{"compound": "HgPbCaO₂Cl₂", "space_group": "Cm, no. 8", "method": "WC", "V/N [Å³ per atom]": 20.3}
{"compound": "CrHf2Pd", "space_group": "Fm-3m", "method": "DFT (r2SCAN)", "E_f [eV atom⁻¹]": -0.17}
{"compound": "TcRb₃H₆", "space_group": "Fm3̄m, no. 225", "method": "AM05", "softest optical mode frequency at q = 0 (negative if unstable) [cm⁻¹]": -312.1}
{"compound": "D022 TaPd3", "space_group": "I4/mmm", "system": "at 5 GPa", "method": "DFT (r2SCAN)", "DOS near EF (about ±0.2 eV) [states/eV per atom]": 0.333, "mean Fermi speed [10⁵ m/s]": 5.640}
{"compound": "SnPbS₂", "space_group": "Amm2, no. 38", "method": "DFT (LDA)", "V/N [Å³ per atom]": 23.4}
{"compound": "WCdBa₂O₆", "space_group": "Fm3̄m, no. 225", "system": "on the lattice of Ba2MnWO6", "method": "DFT-PBEsol", "ν (Hill average)": 0.329, "longitudinal wave velocity of the polycrystalline aggregate [km/s]": 5.874, "polycrystalline transverse sound velocity [km/s]": 2.963, "Debye temperature ΘD from the average sound velocity [K]": 415.1}
{"compound": "FeBe₄Ge", "space_group": "F4̄3m, no. 216", "method": "AM05", "calculated bandgap energy [eV]": 0.00}
{"compound": "YSe₂", "space_group": "P4/nmm, no. 129", "method": "HSEsol", "calculated bandgap energy [eV]": 0.00}
{"compound": "C6H4Br2O2S", "space_group": "Pc", "method": "HSE06+D3(BJ)", "calculated bandgap energy [eV]": 4.07}
{"compound": "Sn₂HfSe₆", "space_group": "C2/m, no. 12", "method": "rev-vdW-DF2", "V/N [Å³ per atom]": 26.0}
{"compound": "V₂CS", "space_group": "P6₃/mmc, no. 194", "method": "DFT-PBEsol", "C33 [GPa]": 352.0, "C44 [GPa]": 147.7, "ν (Hill average)": 0.263, "longitudinal wave velocity of the polycrystalline aggregate [km/s]": 8.325, "polycrystalline transverse sound velocity [km/s]": 4.722, "Debye temperature ΘD from the average sound velocity [K]": 704.9}
{"compound": "ZrSc₄Se", "space_group": "C2/c, no. 15", "method": "DFT (r2SCAN)", "average of the 6 shortest interatomic distances from the Se site [angstrom]": 2.633}
{"compound": "Ta₃NaCs₂O₉", "space_group": "P3̄m1, no. 164", "method": "DD-PBE0", "calculated minimum direct energy gap [eV]": 3.309}
{"compound": "FeMnNb", "space_group": "Imma, no. 74", "system": "+1% uniaxial strain along [100]", "method": "DFT (r2SCAN)", "unit-cell parameter a [angstrom]": 4.718, "b-axis lattice constant [angstrom]": 4.844, "length of lattice vector c [angstrom]": 6.678, "crystallographic density Dx [g/cm³]": 8.863, "mean NN distance [angstrom]": 2.495, "shortest bond length from Mn to its first coordination sphere [angstrom]": 2.359}
{"compound": "PtNiCs₄Se₄", "space_group": "Cm, no. 8", "method": "SevenNet-l3i5 (machine-learned potential)", "incompressibility [GPa]": 19}
{"compound": "C4H10N2O4", "space_group": "P212121", "experiment": "optical gap 5.1 eV (single crystal, UV-vis absorbance and diffuse reflectance edge)", "method": "r2SCAN+rVV10", "calculated bandgap energy [eV]": 5.25}